DFT (LDA) run on orthorhombic ordered ZnS0.25Se0.25Te0.5 (Amm2), neutral vacant Se site, 32-atom cell, chemical potentials of the pure elements (remark: doubtful: it includes the strain energy of another functional's geometry) finished: formation energy = 3.69 eV
DFT (r2SCAN) run on orthorhombic ordered WGe0.5Si1.5 (Cmmm), neutral vacant Si site (next to 2 Ge, 3 Si and 5 W), 24-site supercell finished: density of states within about 0.4 eV of the Fermi level = 0.311 states/eV per atom
DFT (PBEsol) run on Fe2Ni (P-3m1), (0001) surface, 12.1 Å film finished: surface energy = 2.57 J/m2
DFT (LDA) run on monoclinic ordered Cd0.75Hg0.25Te (Cm) (remark: doubtful: it includes the strain energy of another functional's geometry) finished: formation energy = -0.23 eV/atom
PET-OMat-S (machine-learned potential) run on monoclinic ordered Si1.5Ge1.5N4 (Pm) finished: formation energy = -0.62 eV/atom
DFT (PBE) run on tetragonal ordered Si0.75Ge0.25 (P-4m2) finished: density = 3.076 g/cm³, mean distance to the nearest neighbour = 2.386 Å, mean distance from Ge to its 4 nearest neighbours = 2.415 Å, mean distance from Si to its 4 nearest neighbours = 2.390 Å
PET-OMAD-S+D3(BJ) (machine-learned potential) run on 2H-WSSe (P63mc) finished: volume = 17.6 Å³/atom
DFT (LDA) run on Heusler VMn2Al (Fm-3m), (110) surface, 4.1 Å film (remark: doubtful) finished: magnetic moment = 0.73 μB/atom
DFT (PBE) run on trigonal Mn2P2As3Br3 (P31m) (remark: doubtful: it includes the strain energy of another functional's geometry) finished: formation energy = -0.17 eV/atom
DFT (PBEsol) run on tetragonal YSc2InN4 (I-4m2) finished: formation energy = -1.42 eV/atom
MACE-MPA-0 (machine-learned potential) run on Mn3VAl2B4 (Cm) finished: transverse speed of sound in a polycrystal = 5.048 km/s, elastic Debye temperature = 791.2 K
DFT (PBE) run on tetragonal Li6CoCl8 (I4/mmm), Ni substituting for Li, on 1 of 12 sublattice sites finished: substitution energy = 3.82 eV
DFT (r2SCAN) run on HfZrO4 (Pmn21), Ti substituting for Zr, 1 in 4 (remark: doubtful) finished: substitution energy = 1.38 eV
DFT (PBEsol) run on trigonal CdHgZnTe3 (P3m1), neutral vacant Hg site, 24-atom cell, chemical potentials of the pure elements finished: formation energy = 1.47 eV
DFT (r2SCAN) run on Ag3Ga (Pm-3m), Al substituting for Ga, 1 in 8 (remark: doubtful) finished: density of states within about 0.4 eV of the Fermi level = 0.340 states/eV per atom
DFT (LDA) run on hexagonal VMoS2Te2 (P-6m2) (remark: doubtful) finished: density of states within about 0.4 eV of the Fermi level = 0.542 states/eV per atom
DFT (PBEsol) run on orthorhombic PbCdSe2 (Pmn21), (100) surface, t_film = 8.1 Å finished: ionization potential = 5.21 eV
DFT (PBE) run on Ag (Fm-3m), (111) surface, 4.8 Å film finished: computed band gap = 0.00 eV [experiment: bulk Ag (Fm-3m): band gap 0 eV (a metal, no gap)]
revPBE run on monoclinic PdNb2S6 (C2/m), two-dimensional (2D) nanosheet, 2L finished: density of states within about 0.2 eV of the Fermi level = 0.168 states/eV per atom
PET-OMat-S (machine-learned potential) run on cubic Zr3Cd (Pm-3m) finished: volume = 22.1 Å³/atom
PBE+D3(BJ) run on rhombohedral bismuth(III) iodide, two-dimensional (2D) nanosheet, 1 layer thick finished: electron affinity = 3.89 eV
PET-OMAD-S (machine-learned potential) run on orthorhombic ordered Sb0.5PAs0.5Ga (Imm2), (100) surface, t_film = 7.8 Å finished: surface energy = 0.69 J/m2
DFT (PBE) run on cubic ordered Al0.25Ga0.75Sb (P-43m) finished: lattice constant a = 6.211 Å, density = 5.013 g/cm³, mean distance to the nearest neighbour = 2.689 Å, mean distance from Al to its 4 nearest neighbours = 2.689 Å
PBE+D3(BJ) run on tetragonal nickel monoselenide (P4/nmm), two-dimensional (2D) nanosheet, 1 layer thick (remark: doubtful) finished: work function = 4.55 eV
GFN1-xTB (tight binding) run on B6P5N (Cm) finished: bulk modulus = 184 GPa
WC run on tetragonal Ru2Al3 (I4/mmm), Hg substituting for Al (next to 6 Al and 8 Ru), on 1 of 15 sublattice sites finished: density of states within about 0.4 eV of the Fermi level = 0.320 states/eV per atom
PBE0@PBE run on orthorhombic ditantalum pentoxide (Cmmm), (010) surface, t_film = 19.4 Å finished: ionization potential = 7.18 eV
DFT (PBEsol) run on tetragonal W4Ag (I4/mmm) finished: density of states within about 0.4 eV of the Fermi level = 0.814 states/eV per atom
DFT (LDA) run on hexagonal Ti3AgS3 (P63/mmc), (0001) surface, t_film = 6.7 Å finished: work function = 4.19 eV
DFT (LDA) run on orthorhombic PtSi (Pnma), (100) surface, 5.6 Å film finished: density of states within about 0.2 eV of the Fermi level = 0.553 states/eV per atom
hybrid DFT (HSE06) run on trigonal ordered K0.5Rb0.5AlGeO4 (P3), H substituting for O (site 3 of 4), 12.5% H doping finished: computed widest gap near the Fermi level = 2.478 eV, computed gap between filled and empty levels = 1.296 eV, net spin moment of the cell = 1 μB, largest spin moment on one atom = 0.305 μB
PBE+D3(BJ) run on rhombohedral Sb2SeTe2 (R3m), two-dimensional (2D) nanosheet, 2L finished: computed band gap = 0.36 eV [experiment: bulk Sb2SeTe2 (R-3m): band gap 0.34 eV (296 K, optical transmission)]